Computed values

anticotunnite Li2O, -1% uniaxial strain along [010] | DFT (PBEsol) (remark: without LO-TO splitting) | highest phonon wavenumber at q = 0 (without LO–TO splitting) 672 1/cm; vs experiment: unstrained Li2O (antifluorite, Fm-3m): highest zone-centre phonon = 520 cm⁻¹ (powder, Raman spectroscopy)
Ag2 Ge1 Pt1 Sr1 (#107) | PET-OMat-S (machine-learned potential) (remark: without LO-TO splitting) | highest phonon wavenumber at q = 0 (without LO–TO splitting) 232 1/cm
Al1 Nb2 W1 (#123) | DFT (PBEsol) (remark: without LO-TO splitting) | highest phonon wavenumber at q = 0 (without LO–TO splitting) 308 1/cm
Ti5Pt3 (P-4m2) | DFT (r2SCAN) (remark: without LO-TO splitting) | highest phonon wavenumber at q = 0 (without LO–TO splitting) 353 1/cm
Rh3 Sc1 (#221), on the lattice of TaRh3 | BEEF-vdW (remark: without LO-TO splitting) | highest phonon wavenumber at q = 0 (without LO–TO splitting) 246 1/cm
Ge1 S1 Se1 (#9) | DFT (PBEsol) (remark: without LO-TO splitting) | highest phonon wavenumber at q = 0 (without LO–TO splitting) 376 1/cm
Mn1 O3 Sr2 (#71), -0.5% uniaxial strain along [010] | rigid-ion Morse (force field) (remark: doubtful: it relaxed to a cell whose proportions differ from the given one's by over 8%; without LO-TO splitting) | highest phonon wavenumber at q = 0 (without LO–TO splitting) 587 1/cm
Ag2 Pd3 Pt1 S6 (#164) | WC (remark: without LO-TO splitting) | highest phonon wavenumber at q = 0 (without LO–TO splitting) 352 1/cm
Ca4 Sn1 Te5 (#139) | MACE-MPA-0 (machine-learned potential) (remark: without LO-TO splitting) | highest phonon wavenumber at q = 0 (without LO–TO splitting) 167 1/cm
ordered Zn1.5Cd0.5InPN4 (#1) | DFT (PBEsol) (remark: without LO-TO splitting) | highest phonon wavenumber at q = 0 (without LO–TO splitting) 909 1/cm
ordered ZrPtSTe2.5Se0.5 (#8) | DFT (r2SCAN) (remark: without LO-TO splitting) | highest phonon wavenumber at q = 0 (without LO–TO splitting) 384 1/cm
Cl3 F1 Nb1 Rb2 (#71) | DFT (PBEsol) (remark: without LO-TO splitting) | highest phonon wavenumber at q = 0 (without LO–TO splitting) 406 1/cm
Ge1 Si4 Sn1 (#119) | PET-OMAD-S (machine-learned potential) (remark: without LO-TO splitting) | highest phonon wavenumber at q = 0 (without LO–TO splitting) 457 1/cm
As1 Cu1 In2 Se2 (#119) | SOGGA (remark: without LO-TO splitting) | highest phonon wavenumber at q = 0 (without LO–TO splitting) 221 1/cm
AgAlSiSe4 (I-4), -2% uniaxial strain along [001] | DFT (r2SCAN) (remark: without LO-TO splitting) | highest phonon wavenumber at q = 0 (without LO–TO splitting) 412 1/cm
NiSi2 (Fm-3m), +1.2% biaxial strain in the (111) plane | DFT (LDA) (remark: without LO-TO splitting) | highest phonon wavenumber at q = 0 (without LO–TO splitting) 337 1/cm
La1 Pd1 Sn1 (#189), +4.5% uniaxial strain along [11-20] | CHGNet 0.3.0 (machine-learned potential) (remark: without LO-TO splitting) | highest phonon wavenumber at q = 0 (without LO–TO splitting) 105 1/cm
CsCl-type SrTe (Pm-3m) | PET-OMAD-S (machine-learned potential) (remark: without LO-TO splitting) | highest phonon wavenumber at q = 0 (without LO–TO splitting) 80 1/cm
La1 Nb1 O4 (#88) | DFT (PBEsol) (remark: without LO-TO splitting) | highest phonon wavenumber at q = 0 (without LO–TO splitting) 792 1/cm; vs experiment: La1 Nb1 O4 (monoclinic fergusonite, C2/c): highest zone-centre phonon = 803.4 cm⁻¹ (powder, 300 K, Raman spectroscopy)
Mo1 O6 Zn3 (#146), +2% biaxial strain in the (0001) plane | r2SCAN+D3(BJ)-ATM (remark: without LO-TO splitting) | highest phonon wavenumber at q = 0 (without LO–TO splitting) 812 1/cm
B2 N1 P1 (#156), at 4 GPa | DFT (r2SCAN) (remark: without LO-TO splitting) | highest phonon wavenumber at q = 0 (without LO–TO splitting) 989 1/cm
blue gold (AuIn2), +1.5% uniaxial strain along [110], other dimensions held | CHGNet 0.3.0 (machine-learned potential) (remark: without LO-TO splitting) | highest phonon wavenumber at q = 0 (without LO–TO splitting) 62 1/cm
Cd1 Nb1 Pd2 (#123) | SevenNet-0 (machine-learned potential) (remark: without LO-TO splitting) | highest phonon wavenumber at q = 0 (without LO–TO splitting) 151 1/cm
Cd4 Se5 Sn1 (#82), +1% biaxial strain in the (001) plane | DFT (r2SCAN) (remark: without LO-TO splitting) | highest phonon wavenumber at q = 0 (without LO–TO splitting) 178 1/cm
Ag1 As2 Au1 Cs4 (#12) | DFT (r2SCAN) (remark: without LO-TO splitting) | highest phonon wavenumber at q = 0 (without LO–TO splitting) 210 1/cm
Cd1 Mg1 S3 Zn1 (#160), +1% uniaxial strain along [11-20] | DFT (PBEsol) (remark: without LO-TO splitting) | highest phonon wavenumber at q = 0 (without LO–TO splitting) 358 1/cm
Ir6SiGe (I-42m), +0.75% uniaxial strain along [001] | hybrid DFT (HSE06) (remark: without LO-TO splitting) | highest phonon wavenumber at q = 0 (without LO–TO splitting) 410 1/cm
SrInGeH (P3m1) | hybrid DFT (HSE06) (remark: without LO-TO splitting) | highest phonon wavenumber at q = 0 (without LO–TO splitting) 1080 1/cm
ordered Ga0.5Al0.5P0.5Sb0.5 (#26), on the lattice of GaAlAsSb | DFT (PBEsol) (remark: without LO-TO splitting) | highest phonon wavenumber at q = 0 (without LO–TO splitting) 395 1/cm
Cl3 Ge1 H4 N1 (#146), at 0.5 GPa | vdW-DF2 (remark: without LO-TO splitting) | highest phonon wavenumber at q = 0 (without LO–TO splitting) 3287 1/cm
Li3 O4 P1 (#121) | hybrid DFT (HSE06) (remark: without LO-TO splitting) | highest phonon wavenumber at q = 0 (without LO–TO splitting) 1027 1/cm; vs experiment: Li3 O4 P1 (Pnma): highest zone-centre phonon = 1153 cm⁻¹ (powder, infrared absorption)
Rh1 Sn1 (#194) | DFT (PBEsol) (remark: without LO-TO splitting) | highest phonon wavenumber at q = 0 (without LO–TO splitting) 209 1/cm